DFT results

RbScO2 in P63/mmc by DD-r2SCANH with spin-orbit coupling -> DD-r²SCANH E_g(min. direct) − E_g(fundamental) 0.51 eV
hexagonal Zr4SnB2N2 in P-6m2 by GGA-PBEsol -> ΔH_f -1.31 eV atom⁻¹
rhombohedral Cu(NO3)2 in R-3 by r2SCAN+U+rVV10 -> cell volume per atom 13.1 A^3/atom; vs observed: Cu(NO3)2 (Pmn21): volume = 12.92 Å³/atom (diffraction)
pyrochlore La2Hf2O7 in Fd-3m, (211) surface, atoms: as cut, against: GaAs by r²SCAN -> ionisation potential from a semi-local functional 5.55 eV, electron affinity (semilocal DFT) 0.79 eV, E_CBM − E_CBM(GaAs) at the semi-local DFT level 3.36 eV, VBO for holes coming from GaAs (non-hybrid DFT) 0.44 eV, minimum band offset relative to GaAs (semilocal DFT) 0.44 eV